Computed values

r2SCAN run on TlTi6O4N4 in Pmmn, #59 finished: modulus of rigidity (G) = 45 GPa, Young's modulus = 120 GPa
r2SCAN+U run on NiAl2GeO6 in P-3m1 finished: modulus of rigidity (G) = 94 GPa, Young's modulus = 243 GPa
PBEsol run on LiPt5Cu3 in P-3m1 finished: modulus of rigidity (G) = 85 GPa, Young's modulus = 226 GPa
r2SCAN run on Li3AlSb2 in I-42d finished: modulus of rigidity (G) = 27 GPa, Young's modulus = 65 GPa
r2SCAN run on yttrium platinum silicide YPt5Si in P4/mmm, #123 finished: modulus of rigidity (G) = 77 GPa, Young's modulus = 204 GPa
r2SCAN run on Mo-Ru-Zn compound Mo8RuZn in C2/m, #12 finished: modulus of rigidity (G) = 101 GPa, Young's modulus = 267 GPa
r2SCAN run on Zr11NbSn6 in P-31m finished: modulus of rigidity (G) = 54 GPa, Young's modulus = 141 GPa
r2SCAN run on Al32AsP31 in P-43m, #215 finished: modulus of rigidity (G) = 51 GPa, Young's modulus = 129 GPa
r2SCAN run on ZrAl3-type Pd3Tl finished: modulus of rigidity (G) = 46 GPa, Young's modulus = 126 GPa
r2SCAN+D4 run on U4V2O13(SeO4)4 in P-1, #2 finished: modulus of rigidity (G) = 19 GPa, Young's modulus = 45 GPa
r2SCAN+rVV10 run on CsSiB2 in I4/mmm, #139 finished: modulus of rigidity (G) = 21 GPa, Young's modulus = 54 GPa
r2SCAN+rVV10 run on BaTa24Re10Ge4 in P4/mmm finished: modulus of rigidity (G) = 79 GPa, Young's modulus = 207 GPa
r2SCAN run on barium calcium germanide Ba3Ca2Ge3 in Cmcm, #63 finished: modulus of rigidity (G) = 19 GPa, Young's modulus = 47 GPa
r2SCAN+rVV10 run on Ge4Se in Cmcm, #63 finished: modulus of rigidity (G) = 31 GPa, Young's modulus = 77 GPa
PBEsol run on LaOsSiH2 in P63/mmc, #194 finished: modulus of rigidity (G) = 54 GPa, Young's modulus = 142 GPa
r2SCAN+rVV10 run on Cs-Li-Sc-In compound CsLiScIn3 in P4/nmm, #129 finished: modulus of rigidity (G) = 5 GPa, Young's modulus = 13 GPa
r2SCAN run on TiTe in P63/mmc finished: modulus of rigidity (G) = 44 GPa, Young's modulus = 107 GPa
r2SCAN run on nickel platinum boride Ni11Pt2B12 in C2/m, #12 finished: modulus of rigidity (G) = 80 GPa, Young's modulus = 219 GPa
r2SCAN+U run on SrNi2V2O8 in R-3 finished: modulus of rigidity (G) = 45 GPa, Young's modulus = 115 GPa
r2SCAN+rVV10 run on HgCd2SeS2 in Cmc21, #36 finished: modulus of rigidity (G) = 14 GPa, Young's modulus = 40 GPa
r2SCAN run on magnesium nickel rhodium silicide Mg6Ni13Rh3Si7 in R3m, #160 finished: modulus of rigidity (G) = 81 GPa, Young's modulus = 208 GPa
r2SCAN+rVV10 run on BN in P63mc finished: modulus of rigidity (G) = 406 GPa, Young's modulus = 907 GPa [measured: BN (hexagonal, P63/mmc): Young's modulus 85.495 GPa (ceramic, 298 K, hot-pressed, parallel to pressing); BN (zincblende, F-43m): shear modulus 399 GPa (single crystal, Brillouin scattering)]
r2SCAN+D4 run on AsPSe3 in P21/c finished: modulus of rigidity (G) = 11 GPa, Young's modulus = 27 GPa
r2SCAN+rVV10 run on BaIn2Te4 in Cccm finished: modulus of rigidity (G) = 12 GPa, Young's modulus = 32 GPa
r2SCAN run on Ni-Pd compound Ni3Pd in P63/mmc, #194 finished: modulus of rigidity (G) = 70 GPa, Young's modulus = 189 GPa
r2SCAN+rVV10 run on sodium tin phosphide NaSnP in P-3m1, #164 finished: modulus of rigidity (G) = 23 GPa, Young's modulus = 58 GPa
r2SCAN+rVV10 run on cesium silicide CsSi in I41/acd, #142 finished: modulus of rigidity (G) = 10 GPa, Young's modulus = 25 GPa
r2SCAN+D4 run on GaSiTe in R-3m, #166 finished: modulus of rigidity (G) = 23 GPa, Young's modulus = 57 GPa
r2SCAN run on NaHf2N3 in P-3m1 finished: modulus of rigidity (G) = 95 GPa, Young's modulus = 234 GPa
r2SCAN+rVV10 run on nickel gallium fluoride NiGaF7 in P21/c, #14 finished: modulus of rigidity (G) = 27 GPa, Young's modulus = 65 GPa
r2SCAN run on calcium copper lead phosphide Ca5Cu6PbP6 in P-31m, #162 finished: modulus of rigidity (G) = 48 GPa, Young's modulus = 119 GPa
r2SCAN run on Sr4Zn2Ge in Pnma finished: modulus of rigidity (G) = 16 GPa, Young's modulus = 40 GPa